* La₇Nb₃W₄O₃₀ (P1̄): HSE06 V/N 13 Å3/atom
* Ca₄ZnO₅ (I4): r²SCAN V/N 13 Å3/atom
* MgHg4S5 (I-4m2): r2SCAN+rVV10 V/N 25 Å3/atom
* Dy₂CO (R3̄m): r²SCAN V/N 15 Å3/atom
* CaLa₂S₄ (I4̄2d): r2SCAN+rVV10 V/N 23 Å3/atom
* Cd₂SnGeP₄ (I4̄): r2SCAN+rVV10 V/N 24 Å3/atom
* NaV₂O₄ (Pmmn): r²SCAN V/N 12 Å3/atom [lab value: NaV2O4 (C2/c): volume = 11.58 Å³/atom (293 K, diffraction)]
* RuAl2 (I4/mmm): r²SCAN V/N 14 Å3/atom
* NaPbF₃ (R3c): r²SCAN V/N 16 Å3/atom
* ZnAl₂Se₂S₂ (C2): HSE06 V/N 23 Å3/atom
* Cd₄ZnSe₅ (I4̄): r2SCAN+rVV10 V/N 27 Å3/atom
* YAgAl2 (R-3m): r²SCAN V/N 19 Å3/atom
* ZrSnO₄ (Cmmm): PBE0 V/N 12 Å3/atom
* MnFe₃ (Pm3̄n): r²SCAN V/N 12 Å3/atom
* CaMg₄O₂(AsO₄)₂ (P1̄), without spin polarization: r2SCAN+U V/N 13 Å3/atom
* LiOsGe₄ (I4/mcm): r²SCAN V/N 16 Å3/atom
* HfCr₂ (Fd3̄m): r²SCAN V/N 16 Å3/atom
* Sc₄As₃S (Pm3̄m): r²SCAN V/N 20 Å3/atom
* Si (Ia3̄): r²SCAN V/N 18 Å3/atom [lab value: volume = 18.26 Å³/atom (diffraction)]
* Li(C₂H₃N)(BF₄) (P2₁/c): r²SCAN V/N 12 Å3/atom [lab value: volume = 11.87 Å³/atom (110 K, diffraction)]
* Sc₃InO (Pm3̄m): r2SCAN+rVV10 V/N 17 Å3/atom
* Li₂MgIn (Fm3̄m): r²SCAN V/N 19 Å3/atom
* Pd4Si (Cmmm): r²SCAN V/N 15 Å3/atom
* zinc-blende CdS: r2SCAN+rVV10 V/N 25 Å3/atom [lab value: volume = 24.81 Å³/atom (diffraction)]
* fcc Co: r²SCAN V/N 11 Å3/atom [lab value: volume = 11.17 Å³/atom (diffraction)]
* wurtzite-derived Zn₂PN₃: r2SCAN+rVV10 V/N 10 Å3/atom
* MgAl₂O₄ spinel: r2SCAN0 V/N 9 Å3/atom [lab value: volume = 9.87 Å³/atom (diffraction)]
* Mg₇Pd₂Ga₂ (C2/m): r²SCAN V/N 18 Å3/atom
* Er₆YS₈ (Fm3̄m): r2SCAN+rVV10 V/N 21 Å3/atom
* Ti5Sn3O (P63/mcm): PBEsol V/N 16 Å3/atom
* Ca5As3 (P63/mcm): r²SCAN V/N 26 Å3/atom
* Ca₃Ta₄O₁₂ (Im3̄m): r²SCAN V/N 13 Å3/atom